Computed values

triclinic Zn₃Fe₄Mo₆O₂₄ (P-1) by r2SCAN+U => calculated least direct gap 1.27 eV
Rb2Ce2ZrSe6 (C2/m) by HSE06 => calculated least direct gap 2.74 eV
monoclinic Cs₄AuBr₂Cl (P2/m) by HSE06 => calculated least direct gap 4.08 eV, calculated band gap with spin-orbit coupling 3.90 eV, calculated least direct gap with spin-orbit coupling 4.01 eV
Sr2AgCuF8 (P-1) by HSE06 => calculated least direct gap 3.63 eV
monoclinic SrAgScSe₃ (C2/m) by r²SCAN => calculated least direct gap 0.72 eV
orthorhombic PbGa₂S₄ (Fddd) by HSE06 => calculated least direct gap 3.32 eV, calculated band gap with spin-orbit coupling 2.76 eV, calculated least direct gap with spin-orbit coupling 2.76 eV [experimental value: smallest direct gap 2.91 eV (300 K, optical absorption), band gap 2.38 eV (orthorhombic)]
monoclinic C₁₄H₂₁BrO₃ (P2₁) by HSE06 => calculated least direct gap 5.78 eV, calculated band gap with spin-orbit coupling 5.75 eV
trigonal CaVAsO₆ (P-31c) by HSE06 => calculated least direct gap 3.15 eV, calculated band gap with spin-orbit coupling 3.11 eV